First-principles data

Ba2ZrTiO6 (P4/mmm), started as P4/mmm by BLYP => average volume per atom 14.6 A^3/atom
AlInGa2O6 (P-3m1), +0.75% biaxial strain in the (10-10) plane by MACE-MPA-0 (machine-learned potential) => average volume per atom 11.1 A^3/atom
Mg2PdAl (F-43m) by vdW-DF => average volume per atom 17.7 A^3/atom
TaSi4C5 (R3m) by GFN1-xTB (tight binding) => average volume per atom 11.8 A^3/atom
WC-type TaAs by GGA-PBEsol => average volume per atom 17.1 A^3/atom
ordered HgSe0.4Te0.6 (I-4m2) by LAK => average volume per atom 35.3 A^3/atom
W2SSe3 (P3m1) by GFN1-xTB (tight binding) => average volume per atom 18.3 A^3/atom
Fe2Au3Ni3 (Pmmm) by EAM (force field) => average volume per atom 13.4 A^3/atom
In2Ga3Sb5 (Imm2), -2.4% uniaxial strain along [100] by GGA-PBEsol => average volume per atom 30.5 A^3/atom
barium monoferrite (BaFe2S4) (I4/m), under biaxial strain of +2.4% in the (001) plane by GGA-PBE => average volume per atom 23.4 A^3/atom
zinc-blende CdS by Stillinger-Weber (force field) => average volume per atom 24.8 A^3/atom; vs observed: volume 24.81 Å³/atom (diffraction)
beta-HgS (F-43m) by LDA => average volume per atom 24.8 A^3/atom; vs observed: volume 25.05 Å³/atom (diffraction)
Hf3Si3N8 (Pm) by MACE-MPA-0+D3(BJ) (machine-learned potential) => average volume per atom 13.1 A^3/atom
Ge3Si7 (Cm) by PET-OMAD-S (machine-learned potential) => average volume per atom 20.7 A^3/atom
Pd3PtAl3Ge (R3), under biaxial strain of +1.6% in the (0001) plane by PET-OMAD-S (machine-learned potential) => average volume per atom 14.7 A^3/atom
Ag2In2Bi (Cm) by AM05 => average volume per atom 22.7 A^3/atom
Cd6TeS2Se3 (C2) by PET-OMAD-S (machine-learned potential) => average volume per atom 27.8 A^3/atom
CaFe4O8 (R-3m) by PET-OMat-S (machine-learned potential) => average volume per atom 12.1 A^3/atom
GaAl2As3 (P3m1), +1.6% axial strain in the [1-100] direction by GFN1-xTB (tight binding) => average volume per atom 22.6 A^3/atom
CdCl2 (Pnnm) by PET-OMAD-S (machine-learned potential) => average volume per atom 24.4 A^3/atom; vs observed: CdCl2 (R-3m): volume 24.94 Å³/atom (diffraction)
AlB3N4 (P-4m2) by LDA => average volume per atom 6.8 A^3/atom
In2GeSiO7 (Cm), +2% axial strain in the [010] direction by GGA-PBEsol => average volume per atom 12.5 A^3/atom
AuCuSn2 (P-3m1), under biaxial strain of +3% in the (0001) plane by GGA-PBEsol => average volume per atom 21.2 A^3/atom
IrNiGe2 (Pmn2_1), under biaxial strain of +1% in the (001) plane by GGA-PBE => average volume per atom 15.2 A^3/atom
WTi3Si4 (Pm), under 5 GPa pressure by GGA-PBE => average volume per atom 14.2 A^3/atom
W2S3Te (Imm2) by PBE+D3(BJ) => average volume per atom 19.3 A^3/atom
BiTaO4 (P-4m2) by MACE-MPA-0 (machine-learned potential) => average volume per atom 12.5 A^3/atom; vs observed: BiTaO4 (Pnna): volume 13.72 Å³/atom (diffraction)
InGa3As4 (P-4m2) by PET-OMat-S+D3(BJ) (machine-learned potential) => average volume per atom 24.3 A^3/atom
Ba2OsGaO6 (Fm-3m) by MACE-MPA-0 (machine-learned potential) (remark: not the ground state) => average volume per atom 13.4 A^3/atom
In2O3 (P3121), +0.5% biaxial strain in the (11-20) plane by GGA-PBEsol => average volume per atom 12.3 A^3/atom; vs observed: unstrained In2O3 (R-3c): volume 12.61 Å³/atom (diffraction)
La2MnSbO7 (Imma) by PBE+U => average volume per atom 13.8 A^3/atom
KGdIr2S6 (P4/mmm), under 1 GPa pressure by MACE-MPA-0 (machine-learned potential) => average volume per atom 20.3 A^3/atom